First-principles data

[hybrid DFT (HSE06)] trigonal SnCs₂H₆ (space group P-3m1): volume per atom = 18.6 Å³/atom
[rVV10] trigonal ZrHfSe₃Te (space group P3m1): volume per atom = 27.2 Å³/atom
[DFT-PBEsol] orthorhombic AlGaInN₃ (space group Cmc2₁): volume per atom = 12.3 Å³/atom
[MACE-MPA-0 (machine-learned potential)] Na3TeF (space group Pm-3m), -1.6% biaxial strain in the (001) plane: volume per atom = 20.9 Å³/atom
[DFT (r2SCAN)] ZrNbN2 (space group Pmma): volume per atom = 11.3 Å³/atom
[hybrid DFT (HSE06)] monoclinic BiLaO₂Se (space group P2₁/m): volume per atom = 21.1 Å³/atom
[hybrid DFT (HSE06)] tetragonal PdLaGe₂Si (space group I4mm), -1% equibiaxial strain in (100): volume per atom = 19.2 Å³/atom
[SCAN] rhombohedral CuRu₄Ti₃ (space group R-3m): volume per atom = 13.7 Å³/atom
[DFT-PBEsol] VZrCN (space group P4/nmm): volume per atom = 10.6 Å³/atom
[PET-OMat-S (machine-learned potential)] VP4 (space group C2/c): volume per atom = 15.8 Å³/atom
[DFT (LDA)] A15 W, +1.2% equibiaxial strain in (110): volume per atom = 15.8 Å³/atom [lab value: unstrained W (Pm-3n): volume 16.42 Å³/atom (diffraction)]
[hybrid DFT (HSE06)] monoclinic Ti₂La₂GeO₉ (space group C2/m): volume per atom = 12.8 Å³/atom